Computed values

HSEsol gives CrF2 [P21/c] a net moment of 1.33 μB/atom.
PBE+D4 gives rhombohedral Al2B2N3As [No. 160] a volume of 10.2 Å³/atom.
LDA gives monoclinic Zr2Ni2Ge3Si [No. 6] (shear strain of +5.4% between the [100] and [010] directions) a computed band gap of 0.00 eV.
LDA gives CsPbSnCl5 [Fmmm] a transverse speed of sound in a polycrystal of 1.695 km/s and an elastic Debye temperature of 185.9 K.
GGA-PBE gives rhombohedral Sb2FeGaO6 [No. 146] ((0001) plane strained biaxially by -1%) a mean electron mass of 6.18 m_e.
GFN1-xTB (tight binding) predicts that GaAlP2 [R3m] (-1.5% uniaxial strain along [1-100]) has an energy relative to the unstrained cell of 1.579 meV/atom and a uniaxial stress, positive in tension of -1.548 GPa.
PBE+rVV10L gives Cu2NiSe3 [P-6m2] a density of states within about 0.4 eV of the Fermi level of 0.661 states/eV per atom, a spin polarisation near the Fermi level of -15.84 % and a largest spin moment on one atom of 0.432 μB.
PW91 predicts that B20 nickel monosilicide [No. 198] has a density of states within about 0.2 eV of the Fermi level of 0.342 states/eV per atom.
r²SCAN predicts that NiAs-type CrSb [P63/mmc] (spins alternating (0001) planes) has a net moment of 0.00 μB/atom.
vdW-DF-C09 gives GaBNSb [R3m] (on the lattice of AlBNSb) a density of states within about 0.2 eV of the Fermi level of 0.120 states/eV per atom.
GGA-PBE gives MgCd3O4 [Cm] an energy of formation of -1.40 eV/atom.
r²SCAN predicts that rhombohedral Ca6MgTl [No. 166] ((0001) plane strained biaxially by -3%) has a lattice constant a of 5.628 Å, a lattice constant c of 28.71 Å, a density of 2.968 g/cm³, a mean distance to the nearest neighbour of 3.431 Å, a shortest distance from Tl to its first shell of neighbours of 3.430 Å and a longest distance from Tl to its first shell of neighbours of 3.556 Å.
GGA-PBE gives hexagonal Ni2In [No. 194] (remark: doubtful) a density of states within about 0.2 eV of the Fermi level of 0.614 states/eV per atom.
MACE-MPA-0 (machine-learned potential) predicts that GaAlNAs [Pmm2] (remark: doubtful: it relaxed to a cell whose proportions differ from the given one's by over 8%) has a volume of 16.2 Å³/atom.
GGA-PBE predicts that magnesium monoxide has a volume of 9.6 Å³/atom. Experiment gives MgO (Fm-3m) a volume of 9.28 Å³/atom (77 K, diffraction).
GW (G0W0 from PBEsol) predicts that Li2O [Fm-3m] has a computed band gap of 7.37 eV. Measurements on it find a band gap of 8.0 eV.